Computed values

Compound, Space group, System, expt., Theory, Remark, Top optical phonon [cm⁻¹]
RbBrF2, P63/mmc, -2% biaxial strain in the (0001) plane, -, r²SCAN, without LO-TO splitting, 505
L10 AuCu, -, -, -, HSE06, without LO-TO splitting, 184
In5NP3As, Imm2, uniaxial strain ε = -2% along [100], -, PBEsol, without LO-TO splitting, 403
InAl3N4, P3m1, -, -, PBEsol, without LO-TO splitting, 807
FeAl, Imma, at a pressure of 2 GPa, -, r²SCAN, without LO-TO splitting, 389
LiAg2Si, Fm-3m, -, -, HISS, without LO-TO splitting, 342
FeSi2, Fm-3m, (001) in-plane biaxial strain of +1.2%, -, WC, without LO-TO splitting, 321
BSi2P, I-42d, at a pressure of 8 GPa, -, r²SCAN, without LO-TO splitting, 820
FeN4, P-1, (001) in-plane biaxial strain of -3%, -, r²SCAN, without LO-TO splitting, 1277
Cu2Co, P-3m1, -, -, HSE12, doubtful; without LO-TO splitting, 244
Ca2In2S5, P-3m1, +1.6% biaxial strain in the (0001) plane, -, HSE06+D3, without LO-TO splitting, 418
SrO2, Cmcm, -, "SrO2 (I4/mmm): highest zone-centre phonon = 865 cm⁻¹ (powder, Raman)", PBEsol+D3, doubtful: it relaxed to a cell whose proportions differ from the given one's by over 8%; without LO-TO splitting, 874
Ba2CoGa, R3m, -, -, PBEsol, without LO-TO splitting, 201
Sn2SiC, P3m1, "+2% strain along the [0001] axis, no transverse cell relaxation", -, LDA, without LO-TO splitting, 528
Sn2SiGe5, Cm, (001) in-plane biaxial strain of +1%, -, r²SCAN, without LO-TO splitting, 370
TiV5Sn2, P-4m2, -, -, PBEsol, without LO-TO splitting, 275
γ-Si3N4, Fd-3m, +2% biaxial strain in the (111) plane, unstrained Si3N4 (P63/m): highest zone-centre phonon = 1047 cm⁻¹ (Raman), non-SCC DFTB (tight binding), without LO-TO splitting, 762
K2NaGaI4, P2/m, -, -, r²SCAN, without LO-TO splitting, 138
LiZn2GaCd, I-4m2, -, -, r²SCAN, without LO-TO splitting, 236
RaPbSe2, R-3m, -, -, PET-MAD-S 1.6 (machine-learned potential), without LO-TO splitting, 145
InGa2N3, I-4m2, -, -, PET-OMat-S (machine-learned potential), without LO-TO splitting, 617
Ga4PAsSb2, Pmm2, uniaxial strain ε = -0.75% along [010], -, SevenNet-0+D3(BJ) (machine-learned potential), without LO-TO splitting, 318
ZnLa2SiO6, R-3, -, -, PBEsol, without LO-TO splitting, 744
YPdP, P63/mmc, (0001) in-plane biaxial strain of +2%, -, PET-OMat-S (machine-learned potential), without LO-TO splitting, 274